DFT results

Rh2LaB2P (space group I4/mmm) / MACE-MPA-0 (machine-learned potential) / heat of formation -0.7 eV/atom
AuCd-type PtNb, uniaxially strained by +1.6% along [001] / SG4 (remark: without LO-TO splitting) / highest optical phonon frequency at Γ 216 cm^-1
intermetallic TiCo7 (space group Fm-3m), fixed TiRh7 cell / DFT-PBEsol (remark: doubtful) / lowest optical phonon frequency at Γ (imaginary shown as negative) 18.81 cm^-1
intermetallic CaPtAl (space group P4/nmm) / hybrid DFT (HSE06) / theoretical band-gap energy 0.0 eV
epsilon-titanium monoxide, (10-10)-plane biaxial strain: -2.4% / DFT (r2SCAN) / c-axis lattice parameter 2.800 Å / density 5.333 g/cm3 / average nearest-neighbour interatomic distance 1.989 Å / shortest bond length from Ti to its first coordination sphere 1.942 Å / maximum distance from Ti to its first-shell neighbors 2.082 Å / strain perpendicular to the (10-10) plane 1.753 % [observed: unstrained TiO (P-62m): a = 4.994, c = 2.877 Å (single crystal, X-ray diffraction); unstrained TiO (cubic, Fm-3m): density 4.93 g/cm³]
2H-tungsten ditelluride (space group P6_3/mmc), under biaxial strain of +2.4% in the (0001) plane, other dimensions fixed / rVV10 / lowest optical phonon frequency at Γ (imaginary shown as negative) 18.56 cm^-1
intermetallic NiAu (space group P4/nmm), 4 GPa / DFT (r2SCAN) / magnetic moment 0.3 μ_B/atom
MgCa2PAs (space group Cmc2_1) / DFT (r2SCAN) (remark: without LO-TO splitting) / highest optical phonon frequency at Γ 351 cm^-1
intermetallic Ru2NiAl3 (space group P4/mmm) / hybrid DFT (HSE06) / mean atomic volume 13 Å³/atom
Ca2CN2Cl2 (space group C2/m) / DFT-PBEsol / θ_D from the mean sound velocity 388.8 K
barium iridium arsenide BaIr2As2 (space group I4/mmm) / DFT (r2SCAN) / mean atomic volume 21 Å³/atom
intermetallic MgScCu2Ga2 (space group P-3m1) / DFT-PBEsol / elastic stiffness coefficient c33 126.9 GPa / elastic stiffness coefficient c44 36.90 GPa / isotropically averaged Drude plasma energy 5.725 eV / bare in-plane plasma frequency ω_p,ab 5.114 eV / intraband plasma frequency ω_p (E ∥ c) 6.784 eV / product of resistivity and electron mean free path, averaged over directions 10.94 10⁻¹⁶ Ω m²